First-principles data

With WC, we obtain for zinc blende InSb in F-43m (+3% equibiaxial strain in (001)) an elastic strain energy of 9.440 meV per atom and an average in-plane stress (tensile positive) of 1.591 GPa.

Calculations on NbCuO3 in C2/m with hybrid DFT (HSE06) yield a theoretical direct band gap of 2.251 eV. Experimentally, it has a smallest direct gap of 2.09 eV (powder, diffuse reflectance).